cubic perovskite lead titanium oxide
functional: RPBE
volume per atom: 13 Å^3/atom
experiment: PbTiO3 (P4mm): volume 12.67 Å³/atom (158 K, diffraction)

HfZrSe2Te2 (space group Pm)
functional: PBE+D3(BJ)
formation energy from the elements: -1.1 eV/atom